We ran LAK on PdPtCo2 (Pmmm) and found that its net magnetization is 1.21 μ_B/atom.
We ran optB86b-vdW+U on hexagonal Gd2O3 (P-3m1) (-1.5% uniaxial strain along [1-100]) and found that its net magnetization is 2.80 μ_B/atom.
We ran PBE+U on VTiBa2O6 (C2/c) and found that its net magnetization is 0.00 μ_B/atom.
When FeAl3La4O12 (Im-3m) ((001) in-plane biaxial strain of +2.4%, no out-of-plane cell relaxation) is calculated with DFT (PBE), the net magnetization is 0.25 μ_B/atom.
When Ti2Ni2O7 (C2/m) is calculated with PBE+U, the net magnetization is 0.00 μ_B/atom.
We ran mBJ on ZnMnS2 (Cm) and found that its net magnetization is 0.00 μ_B/atom.
We ran r2SCAN+rVV10 on VSn2Se6 (P-3m1) and found that its net magnetization is 0.13 μ_B/atom.
When tetragonal perovskite RuSrO3 (I4/mcm) (ε_[110] = +2.4%, uniaxial) is calculated with vdW-DF-C09, the net magnetization is 0.15 μ_B/atom. When unstrained RuSrO3 (perovskite) is measured, the saturation moment per atom is 0.32 μB (approximate, ground state).
When CuCdGeSiO6 (R3) is calculated with DFT (PBEsol), the net magnetization is 0.10 μ_B/atom.
When ZnNi2Mn (Pmmm) is calculated with r2SCAN+rVV10, the net magnetization is 1.18 μ_B/atom.
When NiPtFe2 (Pmm2) (-1% (010) biaxial strain) is calculated with DFT-LDA, the net magnetization is 1.49 μ_B/atom.
When spinel Rh2CoO4 (P = 6 GPa) is calculated with DFT (r2SCAN), the net magnetization is 0.43 μ_B/atom.
When TiNiO3 (R3c) is calculated with PBE+U, the net magnetization is 0.00 μ_B/atom. Experiment gives TiNiO3 (R-3) a saturation moment per atom of 0.446 μB (in a saturating field, 1.5 K, pulsed-field magnetisation).
When FeMg2Rb3F9 (P63/mmc) is calculated with PBE+U, the net magnetization is 0.27 μ_B/atom.
We ran rVV10 on CuH4VO4 (P-1) and found that its net magnetization is 0.20 μ_B/atom.
We ran PBE+U on Sn2PbMn2O8 (C2) and found that its net magnetization is 0.31 μ_B/atom.